When K2AgBiI6 [Fm-3m] (at 2 GPa) is calculated with HSE06@PBE, the calculated minimum direct energy gap is 2.405 eV. When ordered Hf0.5Zr0.5O2 [P-4m2] (on the lattice of HfTiO4) is calculated with r²SCAN0, the calculated minimum direct energy gap is 7.364 eV. We ran hybrid DFT (HSE06) on hexagonal LiIO3 (+2% uniaxial strain along [0001]) and found that its calculated minimum direct energy gap is 4.980 eV. When ordered In0.25Ga0.25Al0.5N [Pm] is calculated with HSEsol, the calculated minimum direct energy gap is 2.855 eV. Experiment gives unstrained SnO2 (rutile, P42/mnm) a band gap of 3.7 eV (0 K). We ran HSE06@PBE on rutile SnO2 [P42/mnm] (-2.4% biaxial strain in the (110) plane) and found that its calculated minimum direct energy gap is 2.857 eV. We ran HSE06@PBE on MgS [P6_3mc] (-2.4% biaxial strain in the (0001) plane) and found that its calculated minimum direct energy gap is 4.704 eV. When a freestanding sheet of ordered InTe0.5Se0.25S0.25 is calculated with HSE06@PBE, the calculated minimum direct energy gap is 1.590 eV. As measured, MgTe (F-43m) has a band gap of 3.6 eV. We ran GW (G0W0@PBE) on NaCl-type MgTe and found that its calculated minimum direct energy gap is 3.183 eV. We ran r²SCAN+D4 on ordered In0.375Ga0.625Se0.75S0.25 [P3m1] (+2% biaxial strain in the (0001) plane, other dimensions held) and found that its calculated minimum direct energy gap is 0.883 eV. We ran PBE0@PBE on Ga2Al4AsPSb4 [P3m1] (-2.4% biaxial strain in the (0001) plane, other dimensions held) and found that its calculated minimum direct energy gap is 1.485 eV. Measurements on unstrained HfO2 (monoclinic, P21/c) find a smallest direct gap of 5.61 eV (powder, 300 K, diffuse reflectance). We ran HSE06@PBE on tetragonal HfO2 (+2% uniaxial strain along [001], other dimensions held) and found that its calculated minimum direct energy gap is 6.585 eV. When Na2SrPbS4 [I-42m] is calculated with DFT (r2SCAN), the calculated minimum direct energy gap is 2.060 eV. We ran HSE06@PBE on InAl2Sb3 [Imm2] and found that its calculated minimum direct energy gap is 1.209 eV. Measurements on Ga2AlN3 (alloy, P63mc) find a band gap of 4.09 eV (film, photoluminescence peak). We ran vdW-DF-cx on Ga2AlN3 [Cc] and found that its calculated minimum direct energy gap is 2.385 eV. We ran HSE06@PBE on YInGa2N4 [Cm] and found that its calculated minimum direct energy gap is 1.708 eV. When InSc2N3 [P3m1] is calculated with mBJ, the calculated minimum direct energy gap is 2.767 eV. We ran hybrid DFT (HSE06) on ScLuO3 [P3m1] (on the lattice of AlLuO3) and found that its calculated minimum direct energy gap is 6.084 eV. When LaYAl2O6 [P4/mmm] (+1.5% shear strain between [110] and [001]) is calculated with HSE06@PBE, the calculated minimum direct energy gap is 5.021 eV. We ran PBE0@PBE on a freestanding sheet of ordered WSe1.5Te0.5 and found that its calculated minimum direct energy gap is 2.528 eV. When K4PbI6 [Pbam] (+2% uniaxial strain along [001]) is calculated with HSE06@PBE, the calculated minimum direct energy gap is 3.815 eV. When BP (F-43m) is measured, the smallest direct gap is 4.25 eV (film, photo- and electroreflectance). When zinc-blende BP (+3% uniaxial strain along [111]) is calculated with GW (G0W0@PBE), the calculated minimum direct energy gap is 3.767 eV. We ran DFT (r2SCAN) on CuInW2O8 [P2] and found that its calculated minimum direct energy gap is 0.773 eV. When ordered Sn0.25Ge0.75Se [Pm] is calculated with GW (G0W0@PBE), the calculated minimum direct energy gap is 1.129 eV. When Mg2CdZn3O6 [P3m1] is calculated with DFT (PBE), the calculated minimum direct energy gap is 0.531 eV.